DFT results

According to HISS, YGaH6 in R-3m, no. 166 (-1% equibiaxial strain in (0001)) has an average DOS within approximately ±0.2 eV of the Fermi level of 0.033 states/eV per atom, an E(ε) − E(0) of 1.003 meV atom⁻¹ and a ⟨σ_∥⟩ (tension positive) of -1.943 GPa.

At the PET-OMAD-S (machine-learned potential) level, GeSn4C in Cm, no. 8 shows a cell volume per atom of 25.2 Å³ per atom.

According to PET-OMAD-S (machine-learned potential), HfTaAg in P4/nmm, no. 129 has a ΔE_f of -0.08 eV/atom.

At the r2SCAN meta-GGA level, In6P5As in C222, no. 21 shows a cell volume per atom of 26.2 Å³ per atom.

At the DFT-LDA level, Zr6GaSb in Pm-3, no. 200 (in the Ta6GaSb lattice) shows an average DOS within approximately ±0.2 eV of the Fermi level of 1.211 states/eV per atom.

At the HSE06 hybrid DFT level, ordered ZnSe0.5Te0.5 in R3m, no. 160 shows a cell volume per atom of 26.0 Å³ per atom.

At the r2SCAN meta-GGA level, shcherbinaite (vanadium pentoxide) (+1.5% axial strain in the [010] direction) shows a cell volume per atom of 12.7 Å³ per atom. Experimentally, unstrained V2O5 (Pmmn) has a volume of 12.91 Å³/atom (diffraction).

At the r2SCAN meta-GGA level, CdZnGe2Sb4 in I-4 (on the lattice of CdZnSn2Sb4) (remark: without LO-TO splitting) shows an ω_max(Γ) of 194 cm-1.

At the r2SCAN+SOC level, MgPb3SnS5 in R3m, no. 160 (-1.2% axial strain in the [0001] direction) shows an E(ε) − E(0) of 0.733 meV atom⁻¹ and an axial stress under uniaxial loading (tensile positive) of -0.790 GPa.

At the HSE06 hybrid DFT level, ordered Si0.5Sn0.5O2 in P21/c, no. 14 shows a calculated E_g (direct) of 4.121 eV.

According to DFT (PBEsol), ordered CaMg0.5Zn1.5 in R-3m, no. 166 has a ΔE_f of -0.20 eV/atom.

According to PBEsol+D3, ordered Sr0.5Ca0.5Te in P4/mmm, no. 123 has a calculated E_g (direct) of 1.698 eV.

At the r2SCAN+D3(BJ) level, ordered RbK0.5Na0.5PtC2 in Cm, no. 8 shows a calculated VBM–CBM gap of 0.94 eV.

According to PET-OMAD-S (machine-learned potential), In2Al5As4P3 in R3m (+1% biaxial strain in the (0001) plane) has an E(ε) − E(0) of 2.096 meV atom⁻¹ and a ⟨σ_∥⟩ (tension positive) of 1.418 GPa.

At the DFT (PBEsol) level, MgAg2Al2 in C2/m (at 1.5 GPa) (remark: without LO-TO splitting) shows an ω_max(Γ) of 350 cm-1.

According to r2SCAN meta-GGA, MoSnPb in Ima2, no. 46 has an average DOS within approximately ±0.4 eV of the Fermi level of 0.492 states/eV per atom, a highest Gamma-point phonon wavenumber of the calculated cell of 202.5 cm-1 and a mixing enthalpy with respect to I4/mcm MoSn2 and I4/mcm MoPb2 of 14.90 meV atom⁻¹.

According to PET-OMAD-S (machine-learned potential), SrPdZnGa2 in I-4m2, no. 119 (remark: without LO-TO splitting) has an ω_max(Γ) of 197 cm-1.

According to DFT (PBEsol), NbMo3 in P42/mmc has an intrinsic resistivity at 300 K of 34.3 μΩ-cm.

At the r2SCAN meta-GGA level, Ti2CrMn2Fe in C2/m, no. 12 (remark: doubtful) shows a lowest optical phonon frequency at Γ (imaginary shown as negative) of 172.9 cm-1.

At the r2SCAN+rVV10 level, Ti5Rh3 in P4/mmm, no. 123 (remark: doubtful: it includes the strain energy of another functional's geometry) shows a ΔE_f of -0.70 eV/atom.

According to DFT (PBEsol), ordered In0.25Al0.75Sb in I-42m, no. 121 (+1% equibiaxial strain in (100)) has a cell volume per atom of 30.7 Å³ per atom.

At the HSE06 hybrid DFT level, barium cyanamide (BaCN2) in R-3m, no. 166 shows a calculated E_g (direct) of 5.092 eV.

At the r2SCAN meta-GGA level, Ti6W3Ni2Pd in Immm, no. 71 shows an average DOS within approximately ±0.4 eV of the Fermi level of 0.592 states/eV per atom, a highest Gamma-point phonon wavenumber of the calculated cell of 307.5 cm-1 and a mixing enthalpy with respect to Fm-3m Ti2WNi and Fm-3m Ti2WPd of 1.883 meV atom⁻¹.

According to HSE06 hybrid DFT, AuCu2SbS4 in I-42m, no. 121 (+2% axial strain in the [001] direction) has a cell volume per atom of 21.0 Å³ per atom.